Computed values

With r²SCAN, we obtain for Rb3Tl3Bi2 (Cmcm) a volume of 41.3 Å³/atom.
Calculations on hexagonal Ta₃N (P6₃22) with r²SCAN yield a volume of 14.7 Å³/atom.
With r²SCAN+rVV10, we obtain for tetragonal manganese thiogallate (I-4) a volume of 21.4 Å³/atom. Experimentally, MnGa2S4 (C2/c) has a volume of 20.77 Å³/atom (diffraction).
Calculations on Ag4HgGe2S7 (Cc) with r²SCAN yield a volume of 22.7 Å³/atom. Experimentally, it has a volume of 22.32 Å³/atom (diffraction).
With rev-vdW-DF2, we obtain for Ti2Ge (P63/mmc) a volume of 15.5 Å³/atom.
With r²SCAN, we obtain for BaBiSe3 (P212121) a volume of 31.2 Å³/atom. In the lab, it shows a volume of 30.14 Å³/atom (diffraction).
Calculations on tetragonal In₄Ag₂Sc (P4/mmm) with r²SCAN yield a volume of 22.1 Å³/atom.
Calculations on triclinic Ba₄Ge₂Te₅Se₃ (P1) with r²SCAN+rVV10 yield a volume of 35.0 Å³/atom.
With r²SCANh, we obtain for zircon-type lutetium orthovanadate a volume of 12.7 Å³/atom. Experiment gives it a volume of 12.80 Å³/atom (298 K, diffraction).
Calculations on orthorhombic Ni₅ZrB₂ (Immm) with r²SCAN yield a volume of 10.4 Å³/atom.
With r²SCAN, we obtain for orthorhombic Rh₄RuLa₂B₄ (Fmmm) a volume of 14.2 Å³/atom.
With r²SCAN, we obtain for hexagonal In₃Ir₂Sc₃ (P-62m) a volume of 19.7 Å³/atom.
Calculations on monoclinic La₅N₄H (C2/m) with r²SCAN+rVV10 yield a volume of 18.3 Å³/atom.
Calculations on NaCl-type yttrium monosulfide with r²SCAN+rVV10 yield a volume of 20.9 Å³/atom. Experiment gives YS (Fm-3m) a volume of 20.65 Å³/atom (diffraction).
Calculations on tetragonal ThAsSe (P4/nmm) with r²SCAN yield a volume of 24.4 Å³/atom.
With r²SCAN, we obtain for hexagonal Mn₆HfGe₆ (P6/mmm) a volume of 14.0 Å³/atom.
Calculations on monoclinic ZnSrB₂O₅ (C2) with r²SCANh yield a volume of 11.8 Å³/atom.
With HSE, we obtain for rhombohedral AlCdAsS (R3m) a volume of 23.9 Å³/atom.
With optB86b-vdW, we obtain for monoclinic Sn₅Se₆ (C2/m) a volume of 27.5 Å³/atom.
With HSE, we obtain for Sr2Ti3O8 (C2/m) a volume of 13.2 Å³/atom.
With r²SCAN, we obtain for orthorhombic TaYB₄ (Pbam) (no spin) a volume of 10.9 Å³/atom.
With r²SCAN, we obtain for monoclinic Zr₈C₃O₂ (C2/m) a volume of 15.4 Å³/atom.
Calculations on orthorhombic Ga₂SrTe₄ (Cccm) with r²SCAN+rVV10 yield a volume of 32.8 Å³/atom. As measured, it has a volume of 32.54 Å³/atom (diffraction).
Calculations on hexagonal RhCa₃N₃ (P6₃/m) with r²SCAN yield a volume of 16.2 Å³/atom.
Calculations on CsAuSe (Cmcm) with rev-vdW-DF2 yield a volume of 35.8 Å³/atom. Experiment gives it a volume of 35.34 Å³/atom (diffraction).
With r²SCAN, we obtain for Sc6S5 (C2/m) a volume of 18.7 Å³/atom.
Calculations on rhombohedral VY₃O₆ (R-3) with r²SCAN+U yield a volume of 13.6 Å³/atom.
Calculations on orthorhombic calcium hafnium sulfide (Pnma) with r²SCAN+rVV10 yield a volume of 21.6 Å³/atom.
With r²SCAN+U, we obtain for orthorhombic WYO₄ (Cmmm) a volume of 13.1 Å³/atom.
Calculations on rhombohedral ZrTmN₂ (R-3m) with r²SCAN yield a volume of 12.7 Å³/atom.
With HSE, we obtain for trigonal SnLi₂N₂ (P-3m1) a volume of 9.9 Å³/atom.
With r²SCAN+U, we obtain for rhombohedral MoCrF₆ (R-3) a volume of 12.9 Å³/atom.